RbSbF6 (R-3, No. 148), in the unit cell of RbAsF6 / DFT (r2SCAN) / static dielectric constant: 4
Y4InN5 (R-3m) / DFT-PBEsol (remark: doubtful) / static dielectric constant: 59
ordered Hf0.5Zr0.5O2 (I-4m2, No. 119) / DFT-PBEsol / static dielectric constant: 14; vs measured: Hf0.5Zr0.5O2 (alloy, mixed orthorhombic/tetragonal): static permittivity 36 (298 K, 10 nm ALD film, oxygen-rich (10 s ozone dose), 1 kHz, zero bias, small-signal capacitance)
lithium fluoride (LiF) / DFT (LDA) / static dielectric constant: 8; vs measured: static permittivity 9.1 (single crystal, 298 K, 1 kHz to 10 GHz)
chalcopyrite BeSiN2, uniaxially strained by -0.8% along [001] / DFT-PBEsol / static dielectric constant: 9
Sr2BN2Br (R-3m, No. 166) / DFT-PBEsol / static dielectric constant: 8
aluminum arsenide (AlAs) (P63mc, No. 186), in the unit cell of AlP / r2SCAN+D3(BJ) / static dielectric constant: 10; vs measured: unstrained AlAs (zincblende, F-43m): static permittivity 10.06
wurtzite AlSb, +1.5% shear deformation between [11-20] and [0001] / DFT-PBE (remark: doubtful) / static dielectric constant: 13; vs measured: unstrained AlSb (F-43m): static permittivity 11 (300 K)
2H-WSe2, +1.5% shear deformation between [1-100] and [0001] / PBE+D3(BJ) / static dielectric constant: 13; vs measured: unstrained WSe2 (P63/mmc): static permittivity 9 (along c)
orthorhombic CaCl2 (Pnnm), +1% biaxial strain in the (100) plane / DFT-PBEsol / static dielectric constant: 7; vs measured: unstrained CaCl2 (deformed rutile, Pnnm): static permittivity 10.5
ordered Sn0.2Si0.8C (P3m1, No. 156), uniaxially strained by +3% along [11-20] / DFT-PBEsol / static dielectric constant: 11
BP (P63mc, No. 186), at 10 GPa / r2SCAN+D4 / static dielectric constant: 9; vs measured: BP (cubic, F-43m) at ambient pressure: static permittivity 11 (298 K)
MgSiN2 (P3m1, No. 156), biaxially strained by +1.5% in the (0001) plane, cell otherwise fixed / RPBE (remark: doubtful) / static dielectric constant: 10; vs measured: unstrained MgSiN2 (Pna21): static permittivity 9.5 (powder)
cubic Na3SbSe4, -2.4% equibiaxial strain in (001) / DFT-PBE (remark: doubtful) / static dielectric constant: 14
InBN2 (P3m1, No. 156) / DFT-PBE (remark: doubtful) / static dielectric constant: 43
2H-SiC, at 15 GPa / DFT-PBE / static dielectric constant: 10; vs measured: SiC (α, 6H, P63mc) at ambient pressure: static permittivity 10.2
elpasolite Cs2LiYCl6 (Fm-3m), at 3 GPa / DFT-PBE / static dielectric constant: 8
Zr3Si3N8 (R-3m), on the lattice of Zr3Ge3N8 / DFT-PBEsol / static dielectric constant: 45
rhombohedral CdTiO3, -2% equibiaxial strain in (0001) / DFT-PBEsol / static dielectric constant: 20; vs measured: unstrained CdTiO3 (R-3): static permittivity 27 (powder, in the basal plane, infrared reflectance)
cadmium sulfide (CdS) (P63/mmc, No. 194), uniaxially strained by -1% along [11-20] / DFT-PBEsol (remark: doubtful) / static dielectric constant: 29; vs measured: unstrained CdS (P63mc): static permittivity 10
Pd3P2S8 (P-3m1, No. 164), -1% equibiaxial strain in (0001) / PBE+D3(BJ) / static dielectric constant: 8
NaCl-type NaH / DFT-PBE / static dielectric constant: 10
rock-salt SrS / DFT (LDA) / static dielectric constant: 11; vs measured: static permittivity 9.4
Sc2AlN3 (I-4m2) / DFT-PBE / static dielectric constant: 12
rhombohedral KNbO3 / DFT-PBE / static dielectric constant: 28; vs measured: KNbO3 (perovskite, Amm2): static permittivity 700 (298 K)
barium zirconium titanium oxide (Ba2ZrTiO6) (P4mm, No. 99), initial space group P4mm / DFT-PBE / static dielectric constant: 74
rock-salt LiCl (Fm-3m, No. 225), -2% equibiaxial strain in (001) / DFT (r2SCAN) / static dielectric constant: 12; vs measured: unstrained LiCl (Fm-3m): static permittivity 12 (table mostly at 300 K)
AlF3 (Pm-3m) / DFT-PBE / static dielectric constant: 5; vs measured: AlF3 (R-3c): static permittivity 6
3R-MoSSe (R3m, No. 160) / PBE+D3(BJ) / static dielectric constant: 14
Mg3CdO4 (Pm-3m) / DFT-PBEsol / static dielectric constant: 18
GaAl2P3 (P3m1), -2.4% biaxial strain in the (0001) plane / DFT (LDA) / static dielectric constant: 11
MgZnSe2 (P3m1), +1.5% uniaxial strain along [11-20] / DFT-PBE / static dielectric constant: 9